DFT results

compound & symmetry & case & method & volume [Å³ per atom] & experimental value \\
\hline
Ba$_3$SrAg$_4$Se$_6$ & Cm & -1% biaxial strain in the (100) plane & DFT (PBEsol) & 26.3 & - \\
TaWRu$_4$Ag$_2$ & C2/m & - & r2SCAN meta-GGA & 14.9 & - \\
magnesium aluminate & Cmcm & +1% uniaxial strain along [001] & MACE-MPA-0 (machine-learned potential) & 8.9 & unstrained MgAl2O4 (Fd-3m): volume = 9.87 Å³/atom (diffraction) \\
Cd$_2$Zn$_3$S$_4$Se & I$\bar{4}$m2 & - & DFT-LDA & 21.2 & - \\
1T-hafnium diselenide & P$\bar{3}$m1 & -1% uniaxial strain along [0001] & rev-vdW-DF2 & 24.7 & - \\
In$_2$Si$_4$O$_{11}$ & P$\bar{1}$ & - & r2SCAN+rVV10 & 14.6 & - \\
MnPdNi$_2$ & P4/mmm & - & r2SCAN+rVV10 & 12.3 & - \\
Te & P3221 & - & HSE06+D3 & 38.4 & - \\
Ni$_2$Cu$_3$Al$_3$ & P$\bar{6}$2m & - & revTPSS & 12.2 & - \\
MgCu6In & P-6m2 & - & OFR2 & 13.2 & - \\
TiIrRhIn & I$\bar{4}$m2 & - & r2SCAN meta-GGA & 15.6 & - \\
MoCoP & P$\bar{6}$2m & - & r2SCAN meta-GGA & 12.0 & - \\
CuAl$_3$P$_2$Se$_2$ & P$\bar{4}$m2 & - & r2SCAN+D3(BJ)-ATM & 20.8 & - \\
YNbN$_2$ & P6$_3$/mmc & - & HISS & 11.9 & - \\
Ga$_5$N$_3$PAs & Imm2 & - & PET-OMAD-S (machine-learned potential) & 14.8 & - \\
Ba$_2$AgAs & R$\bar{3}$m & - & PET-OMAD-S (machine-learned potential) & 38.1 & - \\
strontium mononitride & C2/m & - & r2SCAN meta-GGA & 21.4 & - \\
Ti$_2$IrAg & P4/mmm & - & HSE06 hybrid DFT & 15.8 & - \\
ScIn$_2$GaN$_4$ & C2/m & +1.5% biaxial strain in the (010) plane & DFT (PBEsol) & 11.7 & - \\
Ir$_2$Rh$_2$Cu & Cm & at 20 GPa & SG4 & 12.6 & - \\
Ca2MgO3 & P-3m1 & - & LDA+U & 11.7 & - \\
Na$_2$Li$_2$CaP$_2$ & R$\bar{3}$m & - & DFT-LDA & 18.4 & - \\
chlorine monofluoride & P2$_1$/c & at 1.5 GPa & rVV10 & 16.7 & - \\
NaLa$_2$TaS$_4$O$_2$ & P1 & - & DFT (PBEsol) & 20.9 & - \\
YAu$_2$Si$_2$ & I4/mmm & - & PET-OMat-S (machine-learned potential) & 18.7 & - \\
AuIn3P2Te2 & P-4m2 & - & HISS+SOC & 28.6 & - \\
SiN$_2$ & Pa$\bar{3}$ & -2% uniaxial strain along [111] & GFN1-xTB (tight binding) & 7.6 & - \\
IrPdCuGa & F$\bar{4}$3m & at 10 GPa & HSE12s & 12.9 & - \\
Y$_2$SbSe & R$\bar{3}$m & - & HSE06 hybrid DFT & 26.6 & - \\
W$_2$Nb$_2$Si$_7$Ge & I4mm & - & DFT (PBEsol) & 14.1 & - \\
patronite vanadium tetrasulfide & - & - & r2SCAN+D3(BJ) & 20.6 & volume = 20.99 Å³/atom (diffraction) \\
CaMgTl$_2$Cl$_6$ & R$\bar{3}$ & - & MACE-MPA-0 (machine-learned potential) & 28.0 & - \\